Simulation summary

Crystal & Symmetry & Case & measured & Theory & Remark & Result \\
\hline
GaAs containing 10^19.2 Zn atoms/cm³, grown at 850 °C and anion richness 0.48 (0 = anion-poor, 1 = anion-rich) & - & - & - & HSE (33% exact exchange) defect energies in mass action & in holes, at the solubility limit & log₁₀ of the upper limit on doping in cm⁻³ 19.99 \\
Be$_2$Ga$_5$AlI$_{12}$ & P2$_1$, no. 4 & - & - & r2SCAN+rVV10 & - & formation energy per atom -0.48 eV atom⁻¹ \\
Br|Ge1Si1|CH3 at +1.2% strain with 3.3×10¹² electrons per cm² & - & - & - & VASP (PBE, rigid bands) & - & electric-field-induced band gap shift 56 meV; V$_G$ -0.0525 V; t$_{CET}$ 1.94 nm \\
20 µm of 3C-SiC, doped to 7e15 cm⁻³ & - & - & - & VASP (PBE) & an upper limit & log₁₀ J$_{tun}$ at breakdown -20 A/cm² \\
HfRe & Pm-3m & - & - & PBE & - & atomic volume 17.6 Å^3/atom \\
double perovskite Ba2MgWO6 & Fm-3m & - & - & DD-r2SCANH with spin-orbit coupling & - & calculated bandgap 5.24 eV \\
silicon (111) functionalized with a 2:1 mixed monolayer of bromine and NC & - & - & - & our DFT code (LDA) & counted from the hydrogen-terminated face & surface stress change Δτ -0.109 N/m \\
CuGeCl$_3$ & R3, no. 146 & - & - & r2SCAN+rVV10 & - & formation energy per atom -0.80 eV atom⁻¹ \\
LaMgFeH$_7$ & R$\bar{3}$m, no. 166 & element: H, temperature: 600, vacancies: 2 & - & PET-MAD corrected by r2SCAN, by classical dynamics & - & log₁₀ of the hydrogen self-diffusion coefficient (or its upper limit) from molecular dynamics with a DFT-corrected interatomic potential at 600 K with 2% of H sites vacant -5.48 cm²/s; log₁₀ of the 600 K H ionic conductivity σ (H vacancy fraction 2%, may be an upper limit) 0.19 log₁₀ of S/cm; Arrhenius barrier E$_{act}$ for H diffusion at a vacancy fraction of 2% on H sites, by MD with a DFT-corrected force field 0.17 eV \\
Li$_2$CdSe$_2$ & P$\bar{4}$m2, no. 115 & - & - & G0W0 from r2SCAN & - & min. E$_g$^dir (G0W0, r2SCAN start) 3.13 eV; direct QP gap minus fundamental QP gap (G_0W_0 from r2SCAN) 0.00 eV \\
fourfold vacancy beside La in polar HfO2 at Δμ(O) = −2.6 eV & - & - & - & VASP (HSE06 single points, Freysoldt) & Fermi level 2 eV below the conduction edge & ΔE$_{form}$ 3.52 eV \\
Rb$_2$Sn$_2$O$_3$ & Cmcm, no. 63 & - & - & r2SCAN & - & calculated bandgap 1.89 eV \\
ThZr$_3$Sb & Cmcm, no. 63 & - & - & r2SCAN+rVV10 & - & formation energy per atom -0.41 eV atom⁻¹ \\
YBiSnTe$_4$ & P2$_1$/m, no. 11 & - & - & r2SCAN+rVV10 & - & atomic volume 35.7 Å^3/atom \\
GaSe containing 10^19.9 Cd atoms/cm³, grown at 900 °C and anion richness 1 (0 = anion-poor, 1 = anion-rich) & - & - & - & VASP (PBEsol) & - & log₁₀(p/cm⁻³) 19.80; log₁₀ of the charge carried by compensating defects in e per cm³ 18.9; supersaturation of the dopant 0.549 eV \\
Ba$_2$Zn$_3$O$_4$Cl$_2$ & I4/mmm, no. 139 & - & - & r2SCAN & - & formation energy per atom -2.10 eV atom⁻¹ \\
HfN on 2.5 nm HfO2 and 0.5 nm SiO2, oxygen plane with 3 C, contact plane with 2 Ta and 2 W, second plane with 1 C & - & - & - & PBEsol interface line-up with HSE06 oxide band edges & - & effective work function (EWF) 4.61 eV \\
Ba$_5$Si$_3$ & I4/mcm, no. 140 & - & Ba5Si3 (P4/ncc): formation enthalpy -339.2 kJ/mol, or -0.4394 eV/atom (powder, Knudsen effusion vapour pressures) & PBE & - & formation energy per atom -0.35 eV atom⁻¹ \\
ThOSe & P4/nmm & - & - & r2SCAN+rVV10 & - & magnetic moment 0.00 μB/atom \\
HfCu$_2$Si$_2$ & I4/mmm, no. 139 & - & - & r2SCAN & - & theoretical density 8.57 g/cm³; energy relative to competing phases 21 meV/atom; atomization energy per atom 5.09 eV atom⁻¹; total DOS at the Fermi energy 0.21 per eV per atom \\
NaHgPO$_4$ & Cmcm, no. 63 & - & - & HSE06 with spin-orbit coupling & - & E$_g$,dir − E$_g$ (HSE06+SOC) 0.37 eV; decrease in the HSE06 bandgap on including SOC 0.05 eV \\
Si: the Si(001) surface with 3 Al and 1 O added, structure 0a61dd & - & - & - & our DFT code (PBEsol) & - & E − E$_{start}$ -0.38 eV \\
InSb structure under an imposed strain of −2% & - & - & - & VASP (HSE06, coarse mesh) & - & radiative recombination coefficient B 1.13 10⁻¹⁰ cm³/s; log10 of the direct Auger recombination coefficient for holes -26.00 cm⁶/s; intervalley separation from Γ to the lowest X or L valley 0.600 eV \\
YIr$_2$B$_2$C & I4/mmm, no. 139 & - & - & r2SCAN & - & theoretical density 11.22 g/cm³; energy relative to competing phases 61 meV/atom; atomization energy per atom 7.03 eV atom⁻¹; total DOS at the Fermi energy 0.31 per eV per atom \\